Calculated properties

Compound & Space group & Case & Theory & Remark & Result & experimental value \\
\hline
NiAs-type barium monoxide & P6$_3$/mmc, No. 194 & (10$\bar{1}$0) face, 9.7 Å film & rigid-ion Morse (force field) & - & surface energy 0.84 J m⁻² & - \\
Al$_2$Ga$_2$InP$_5$ & Cm, No. 8 & neutral vacancy on the phosphorus sublattice (next to 1 Al, 2 Ga and 1 In), 30-atom cell & DFT (r2SCAN) & - & average outward breathing displacement of the defect's nearest neighbours -0.185 Å; greatest distance moved by any host atom 0.746 Å & - \\
CoCuInSb & Pmn21 & - & PET-OMat-S (machine-learned potential) & - & G$_H$ 38.12 GPa; E$_{Hill}$ 101.1 GPa; highest Γ-point phonon frequency of the simulation cell 215.3 cm⁻¹; Poisson's ratio (Hill) 0.326; polycrystalline P-wave velocity 4.122 km/s; aggregate shear-wave velocity V$_S$ 2.093 km/s & - \\
CN$_3$Nb$_2$W$_2$ & P3m1, No. 156 & substitutional bismuth on the tungsten site (site 1 of 4), 25% Bi & r2SCAN+SOC & - & electronic DOS in a window of about ±0.4 eV centered on the Fermi energy 0.273 states/eV per atom & - \\
Ga$_4$NiTi$_5$ & P4/mmm, No. 123 & (110) face, 3.9 Å film & DFT (r2SCAN) & - & surface energy 1.52 J m⁻² & - \\
Ga$_4$V$_2$Zr & I4/mmm, No. 139 & (101) face, 8.0 Å film & hybrid DFT (HSE06) & - & work function φ 4.61 eV & - \\
Co$_2$Cu$_2$Pt & Immm, No. 71 & - & MS-B86bl & - & magnetic moment 0.77 μB per atom & - \\
Cr$_2$W & Fd$\bar{3}$m, No. 227 & neutral vacancy on the tungsten sublattice, 24-atom cell, Cr-rich & DFT (r2SCAN) & - & ΔE$_f$ 4.30 eV & - \\
Co$_8$Mn & I4/mmm, No. 139 & (001) face, 6.9 Å film & vdW-DF2 & doubtful: it includes the strain energy of another functional's geometry & surface energy 1.88 J m⁻² & - \\
copper(I) dicyanamide & Cmcm, No. 63 & substitutional palladium on the copper site, 1 in 6 & r2SCAN+D3(BJ) & - & theoretical widest gap in the density of states around E$_F$ 1.137 eV; theoretical HOMO-LUMO gap 0.512 eV & - \\
LaPd$_4$Sn$_6$ & I$\bar{4}$2m, No. 121 & (001) face, 15.0 Å film & hybrid DFT (HSE06) & - & work function φ 4.35 eV & - \\
massicot (lead monoxide) & - & substitutional sodium on the lead site, 1 in 16 & DD-RSH-CAM & doubtful: the run may have ended in a false, metastable or unconverged electronic or spin state & theoretical widest gap in the density of states around E$_F$ 2.330 eV; theoretical HOMO-LUMO gap 0.000 eV & undoped PbO (orthorhombic, Pbcm): band gap = 2.7 eV (indirect) \\
cubic diamond (carbon) & - & (111) face, 10.3 Å film, hydrogen-capped & hybrid DFT (HSE06) & - & theoretical E$_g$ 3.44 eV & bulk C (diamond, Fd-3m): band gap = 5.5 eV (300 K) \\
Au$_6$RhZr$_2$ & C2/m, No. 12 & (100) face, 12.0 Å film & DFT (LDA) & doubtful: it includes the strain energy of another functional's geometry & surface energy 1.68 J m⁻² & - \\
CN$_4$Ta$_5$ & P$\bar{6}$m2, No. 187 & neutral vacancy on the carbon sublattice, 40-atom cell & hybrid DFT (HSE06) & - & electronic DOS in a window of about ±0.4 eV centered on the Fermi energy 0.177 states/eV per atom & - \\
Nb5Al & C2/m & Ga substituting for Al, 1 in 4 & hybrid DFT (HSE06) & - & ΔE$_{sub}$ -0.14 eV & - \\
lutetium polonide & Fm$\bar{3}$m, No. 225 & substitutional lanthanum on the lutetium site, 1 in 16 & vdW-DF2 & doubtful: it includes the strain energy of another functional's geometry & ΔE$_{sub}$ -1.42 eV & - \\
SrLa5In6 & Immm & - & MACE-MPA-0 (machine-learned potential) & - & volume per atom 31.3 Å³ per atom & - \\
Ba2BiNbO6 & R-3 & neutral O vacancy, 30-atom cell & DD-RSH-CAM & - & theoretical widest gap in the density of states around E$_F$ 2.413 eV; theoretical HOMO-LUMO gap 2.413 eV & Ba2BiNbO6 (double perovskite, R-3): band gap = 2.8 eV (film, 300 K, UV-vis-NIR absorption) \\
gold oxychloride & R$\bar{3}$, No. 148 & neutral chlorine on the gold site, 36-atom cell, from the pure elements & DFT (PBEsol) & - & ΔE$_f$ 1.72 eV & - \\
Ni8B3C & P422 & - & DFT (LDA) & doubtful: it includes the strain energy of another functional's geometry & enthalpy of mixing ΔH$_{mix}$ from the I4/mcm end members Ni$_2$B and Ni$_2$C -5.095 meV atom⁻¹ & - \\
AsNbO$_4$ & P$\bar{1}$, No. 2 & - & rVV10 & doubtful & hole effective mass (harmonic mean over directions) 1.772 m₀ & - \\
silver orthoarsenate & R3c, No. 161 & - & WC & doubtful: the gap is so narrow that the bands may be crossed or inverted & theoretical E$_g$ 0.06 eV & Ag3AsO4 (P-43n): band gap = 1.6 eV (powder) \\
TaCo4Al3 & I4/mmm & (100) surface, 4.1 Å film & DFT (PBEsol) & - & magnetic moment 0.00 μB per atom & - \\